Computed values

rhombohedral AlAsGaSb (#160), biaxial ε_∥ = -2%, (0001) plane by PET-OMat-S (machine-learned potential) => volume per atom 26.2 Å^3/atom
zinc-blende CaTe, under an applied pressure of 1.5 GPa by r2SCAN+rVV10 => volume per atom 41.9 Å^3/atom; vs experimental value: CaTe (Fm-3m) at ambient pressure: volume = 31.93 Å³/atom (diffraction)
trigonal Ge3SSe5 (#156) by rVV10 => volume per atom 23.2 Å^3/atom
hexagonal AlAu (#191) by r2SCAN meta-GGA => volume per atom 19.2 Å^3/atom
rhombohedral MgPb4Se5 (#160) by B3LYP+SOC => volume per atom 38.1 Å^3/atom
hexagonal BaMgSe2 (#194) by r2SCAN meta-GGA => volume per atom 27.5 Å^3/atom
TaCo2Al (Fm-3m), -2.25% uniaxial strain along [110] by r2SCAN meta-GGA => volume per atom 12.8 Å^3/atom
cubic Mg2OSc6 (#225) by MS1 => volume per atom 21.3 Å^3/atom
LuO2 (C2/m) by PET-MAD-S 1.6+D3(BJ) (machine-learned potential) => volume per atom 11.9 Å^3/atom
monoclinic AsGa2P3SiZn (#8) by HSE06 hybrid DFT => volume per atom 20.3 Å^3/atom
monoclinic Al3S4SbSe2 (#8) by vdW-DF3-opt1 => volume per atom 25.2 Å^3/atom
rhombohedral CdMgO2 (#166) by MACE-MPA-0 (machine-learned potential) => volume per atom 11.6 Å^3/atom
cubic MgNiPdSc (#216) by r2SCAN meta-GGA => volume per atom 15.8 Å^3/atom
tetragonal CuTiW (#129), biaxial ε_∥ = +2.4%, (110) plane by BEEF-vdW => volume per atom 15.4 Å^3/atom
tetragonal AuPt2Zn (#123) by PET-OMat-S (machine-learned potential) => volume per atom 15.8 Å^3/atom
MgZn3O4 (P-4m2) by DFT-LDA => volume per atom 11.3 Å^3/atom